At the BEEF-vdW level, a neutral Se monovacancy (site 2 of 6) in a sheet of SnPt₃S₂Se₆ (36-atom simulation cell) shows a theoretical largest eigenvalue gap in the neighborhood of the Fermi level of 0.592 eV and a theoretical HOMO-LUMO gap of 0.592 eV. At the HSE level, a neutral Sn monovacancy in a sheet of MgSnAt₄ (36-atom simulation cell) shows a theoretical largest eigenvalue gap in the neighborhood of the Fermi level of 2.324 eV. At the HSE level, GaAlB2N4 (P3m1) shows a theoretical largest eigenvalue gap in the neighborhood of the Fermi level of 4.316 eV and a theoretical HOMO-LUMO gap of 4.316 eV. At the GGA-PBEsol level, a neutral Ba monovacancy in Ba₃AlN₃ (P6₃/m) (42-atom simulation cell) (remark: doubtful: the moment doesn't fit the electron count, so bands are partly filled on this k-mesh) shows a theoretical largest eigenvalue gap in the neighborhood of the Fermi level of 0.381 eV and a theoretical HOMO-LUMO gap of 0.000 eV. According to HSE, Nb at the Si position in wurtz-stannite Cu₂HgSiSe₄ (1 of 4 replaced) (remark: doubtful) has a theoretical largest eigenvalue gap in the neighborhood of the Fermi level of 0.688 eV. At the GW (G0W0 from r²SCAN) level, N at the O position (site 3 of 7) in La₂Zr₂GeO₉ (C2/m) (1 of 18 replaced) shows a theoretical largest eigenvalue gap in the neighborhood of the Fermi level of 2.611 eV and a theoretical HOMO-LUMO gap of 2.611 eV. According to HSE, a neutral Ga-on-Al antisite in InGa2AlP4 (Pmm2) (32-atom cell) has a theoretical largest eigenvalue gap in the neighborhood of the Fermi level of 2.243 eV and a theoretical HOMO-LUMO gap of 2.243 eV. According to HSE, As at the P position in RbAlPH (P6₃mc) (1 of 18 replaced) has a theoretical largest eigenvalue gap in the neighborhood of the Fermi level of 2.921 eV and a theoretical HOMO-LUMO gap of 2.921 eV. According to HSE, Bi at the Te position in ordered Hg₀.₅Zn₀.₅Te (I4̄2d) (1 of 16 replaced) has a theoretical largest eigenvalue gap in the neighborhood of the Fermi level of 0.531 eV and a theoretical HOMO-LUMO gap of 0.000 eV. At the HSE level, S substituting for P (site 5 of 5) in In5GaP5As (Cm) (1 in 15) shows a theoretical largest eigenvalue gap in the neighborhood of the Fermi level of 1.191 eV and a theoretical HOMO-LUMO gap of 0.000 eV. According to revPBE0, La at the Y position in YSc₂In₃N₆ (P4/mmm) (1 of 4 replaced) has a theoretical largest eigenvalue gap in the neighborhood of the Fermi level of 1.875 eV and a theoretical HOMO-LUMO gap of 1.875 eV. At the DD-PBE0 level, a neutral Li monovacancy in Na₂LiRhH₆ (Fm3̄m) (40-atom simulation cell) shows a theoretical largest eigenvalue gap in the neighborhood of the Fermi level of 3.266 eV, a theoretical HOMO-LUMO gap of 0.000 eV, a total spin magnetic moment of the cell of 1 μ_B and a maximum local spin moment of 0.070 μ_B. According to r²SCAN+rVV10, Hg at the Tl position (site 1 of 2) in ScTl₂SbTe₄ (P2/m) (1 of 8 replaced) has a theoretical largest eigenvalue gap in the neighborhood of the Fermi level of 0.257 eV and a theoretical HOMO-LUMO gap of 0.000 eV. When undoped KBiS2 (R-3m) is measured, the band gap is 1.55 eV (powder, diffuse reflectance). According to GGA-PBEsol, a neutral Bi vacancy in KBiS2 (P-3m1) (36-atom cell) (remark: doubtful: the moment doesn't fit the electron count, so bands are partly filled on this k-mesh) has a theoretical largest eigenvalue gap in the neighborhood of the Fermi level of 1.285 eV and a theoretical HOMO-LUMO gap of 0.000 eV. According to HSE06+SOC, Ag at the Pb position (site 2 of 3) in Pb₃TiO₅ (P2₁) (16.7% Ag substitution) has a theoretical largest eigenvalue gap in the neighborhood of the Fermi level of 1.451 eV, a theoretical HOMO-LUMO gap of 1.451 eV, a total spin magnetic moment of the cell of 0.990 μ_B, a maximum local spin moment of 0.458 μ_B and a maximum absolute site-resolved orbital moment m_orb of 0.042 μ_B. According to LDA, a neutral Cs vacancy in Cs2K2HgAs2 (R-3m) (28-atom cell) has a theoretical largest eigenvalue gap in the neighborhood of the Fermi level of 0.564 eV and a theoretical HOMO-LUMO gap of 0.000 eV. According to PBE0, the neutral S self-interstitial in LaScNiS₃ (P2₁/m) (24-atom simulation cell) (remark: doubtful) has a theoretical largest eigenvalue gap in the neighborhood of the Fermi level of 0.577 eV and a theoretical HOMO-LUMO gap of 0.577 eV. As measured, RbAuI4O12 (C2) has a band gap of 2.5 eV. At the r²SCAN level, RbAuI₄O₁₂ (P1) shows a theoretical largest eigenvalue gap in the neighborhood of the Fermi level of 2.644 eV and a theoretical HOMO-LUMO gap of 2.644 eV. At the DSH level, Ga2Se2Te (I41md) shows a theoretical largest eigenvalue gap in the neighborhood of the Fermi level of 3.065 eV and a theoretical HOMO-LUMO gap of 3.065 eV. According to HSE, a neutral In-on-Al antisite (next to 4 P) in In3Al3P2As4 (P3m1) (48-atom cell) has a theoretical largest eigenvalue gap in the neighborhood of the Fermi level of 1.339 eV and a theoretical HOMO-LUMO gap of 1.339 eV. According to SG4, Cl at the Se position (next to 2 Bi, 1 La and 3 Li) in Li₂LaBiSe₄ (P2/m) (1 of 16 replaced) has a theoretical largest eigenvalue gap in the neighborhood of the Fermi level of 1.039 eV and a theoretical HOMO-LUMO gap of 0.000 eV. According to DSH, a neutral O monovacancy (site 9 of 10) in Li₆CuB₄O₁₀ (P1) (42-atom simulation cell) (remark: doubtful) has a theoretical largest eigenvalue gap in the neighborhood of the Fermi level of 2.532 eV. At the HSE level, a neutral Zn monovacancy (site 5 of 8) in ordered ZnS₀.₁₂₅Te₀.₈₇₅ (R3m) (48-atom simulation cell) (remark: doubtful: the run may have ended in a false, metastable or unconverged electronic or spin state) shows a theoretical largest eigenvalue gap in the neighborhood of the Fermi level of 0.800 eV and a theoretical HOMO-LUMO gap of 0.000 eV. When undoped ZnTe (phase not stated) is measured, the band gap is 2.26 eV (300 K, direct; zincblende and wurtzite not distinguished). At the HSE level, Bi at the Zn position in zinc telluride (P6₄22) (1 of 12 replaced) shows a theoretical largest eigenvalue gap in the neighborhood of the Fermi level of 1.160 eV and a theoretical HOMO-LUMO gap of 0.000 eV.